YAu [#221] (on the lattice of YCu) was studied in PET-OMat-S (machine-learned potential) (remark: without LO-TO splitting), where its highest phonon wavenumber at q = 0 (without LO–TO splitting) equals 134 cm-1.
NbN [Fm-3m] was studied in PET-OMAD-S (machine-learned potential) (remark: without LO-TO splitting), where its highest phonon wavenumber at q = 0 (without LO–TO splitting) equals 442 cm-1.
Within EAM (force field), Al<sub>2</sub>Cu [#164] (+2% biaxial strain in the (0001) plane) (remark: without LO-TO splitting) is found to have a highest phonon wavenumber at q = 0 (without LO–TO splitting) of 327 cm-1.
α-Ta<sub>2</sub>C (+2% biaxial strain in the (0001) plane, other dimensions held) was studied in SevenNet-0 (machine-learned potential) (remark: without LO-TO splitting), where its highest phonon wavenumber at q = 0 (without LO–TO splitting) equals 538 cm-1.
GeSb2SeTe3 [Imm2] was studied in GGA-PBEsol (remark: without LO-TO splitting), where its highest phonon wavenumber at q = 0 (without LO–TO splitting) equals 195 cm-1.
Within PET-MAD-S 1.6 (machine-learned potential), ZrSiGe<sub>2</sub> [#156] (remark: without LO-TO splitting) is found to have a highest phonon wavenumber at q = 0 (without LO–TO splitting) of 354 cm-1.
In the lab, WSe2 (P63/mmc) shows a highest zone-centre phonon of 310 cm⁻¹ (resonant Raman scattering). Within rev-vdW-DF2, 2H-WSe<sub>2</sub> (remark: without LO-TO splitting) is found to have a highest phonon wavenumber at q = 0 (without LO–TO splitting) of 300 cm-1.
Within MACE-MPA-0 (machine-learned potential), Ti<sub>2</sub>Sn<sub>3</sub>O<sub>10</sub> [#65] (remark: without LO-TO splitting) is found to have a highest phonon wavenumber at q = 0 (without LO–TO splitting) of 732 cm-1.
Experiment gives K2SnCl6 (Fm-3m) a highest zone-centre phonon of 322 cm⁻¹ (powder, Raman spectroscopy). antifluorite K<sub>2</sub>SnCl<sub>6</sub> was studied in GGA-PBE (remark: without LO-TO splitting), where its highest phonon wavenumber at q = 0 (without LO–TO splitting) equals 292 cm-1.
Within MACE-MPA-0 (machine-learned potential), CoAgSn<sub>8</sub> [#21] (remark: without LO-TO splitting) is found to have a highest phonon wavenumber at q = 0 (without LO–TO splitting) of 179 cm-1.
Within GGA-PBEsol, CdHgSe2 [P-4m2] (remark: without LO-TO splitting) is found to have a highest phonon wavenumber at q = 0 (without LO–TO splitting) of 181 cm-1.
GaBN2 [P3m1] was studied in r²SCAN (remark: without LO-TO splitting), where its highest phonon wavenumber at q = 0 (without LO–TO splitting) equals 1056 cm-1.